[HSE06] GaIn2P2As (space group P3m1, #156): calculated smallest direct gap = 1.413 eV
[HSE06@PBE] GaAlAsSb (space group R3m, #160): calculated smallest direct gap = 0.843 eV
[LAK] Cd5ZnSSe5 (space group Pm): calculated smallest direct gap = 1.314 eV
[HSE06@PBE] ordered Bi2Te1.5Se1.5, two-dimensional crystal, +2.25% biaxial strain in its plane: calculated smallest direct gap = 1.593 eV
[SCAN] Hf2ZrS2Se4 (space group Cm, #8), at 2 GPa: calculated smallest direct gap = 0.874 eV
[GFN1-xTB (tight binding)] ordered W0.5Mo0.5Se2, two-dimensional crystal, +2.4% uniaxial strain along a shortest lattice vector, other dimensions held: calculated smallest direct gap = 1.486 eV
[GW (G0W0 from PBEsol)] wurtzite AlN (space group P63mc): calculated smallest direct gap = 5.853 eV; vs measured: band gap = 6.2 eV (wurtzite, 298 K)
[HSE06@PBE] magnesium mercury telluride Mg5HgTe6 (space group P3m1, #156), on the lattice of Cd5HgTe6: calculated smallest direct gap = 1.671 eV
[HSEsol] 2H delafossite copper gallium oxide: calculated smallest direct gap = 3.792 eV; vs measured: CuGaO2 (Pna21): band gap = 1.47 eV (powder, diffuse reflectance absorption edge)
[HSE06@PBE] ordered Mg0.5Zn0.5O (space group Pmn21, #31), +3% uniaxial strain along [010]: calculated smallest direct gap = 3.415 eV; vs measured: Mg0.5Zn0.5O (alloy, P63mc): band gap = 4.5 eV (film)
[HSE06@PBE] CdZnSSe (space group P3m1, #156): calculated smallest direct gap = 2.206 eV; vs measured: Cd0.5Zn0.5S0.5Se0.5 (wurtzite, P63mc): band gap = 2.43 eV (film, 300 K, optical transmission)
[GW (G0W0 from PBE)] indium fluoride (InF3) (space group R-3c, #167): calculated smallest direct gap = 7.191 eV; vs measured: band gap = 8.2 eV
[PBE] ordered Ge0.25Si0.75 (space group Pmn21, #31): calculated smallest direct gap = 0.635 eV
[B3PW91] ordered Si0.5Ge0.5 (space group Pmna, #53), +3% shear strain between [100] and [010]: calculated smallest direct gap = 1.561 eV
[PBEsol] Pb2SnTiO6 (space group P4/mmm): calculated smallest direct gap = 1.824 eV
[PBE] B4NP2As (space group Amm2, #38), at 8 GPa (remark: doubtful: the gap is so narrow that the bands may be crossed or inverted): calculated smallest direct gap = 0.051 eV
[PBE0] scandium tantalate (ScTaO4) (space group I-4m2, #119): calculated smallest direct gap = 5.259 eV
[PBEsol] cadmium lead oxide CdPb5O6, two-dimensional crystal, +1% uniaxial strain in its plane, at right angles to a shortest lattice vector, other dimensions held: calculated smallest direct gap = 2.307 eV
[r2SCAN0] barium lead titanium oxide Ba2PbTiO6 (space group Fm-3m, #225): calculated smallest direct gap = 4.090 eV
[LDA] low cristobalite (silica), -0.75% biaxial strain in the (001) plane: calculated smallest direct gap = 5.396 eV; vs measured: unstrained SiO2 (P42/mnm): optical gap = 8.75 eV (single crystal, 290 K, optical absorption threshold)
[LDA] bismuth aluminum oxide BiAl3O6 (space group Pm, #6): calculated smallest direct gap = 0.574 eV
[r2SCAN+rVV10] CuPt-type In0.5Ga0.5As (remark: doubtful: the gap is so narrow that the bands may be crossed or inverted): calculated smallest direct gap = 0.134 eV; vs measured: In0.5Ga0.5As (alloy, F-43m): band gap = 0.72 eV (polycrystal, 300 K, direct, n = 5e16 to 2.5e18 cm-3, photoconductivity)
[HSE06] Ge2SbAlS5 (space group P3m1, #156): calculated smallest direct gap = 0.982 eV
[r2SCAN+SOC] ordered MoTe1.5S0.5, two-dimensional crystal, +4.8% biaxial strain in its plane: calculated smallest direct gap = 0.690 eV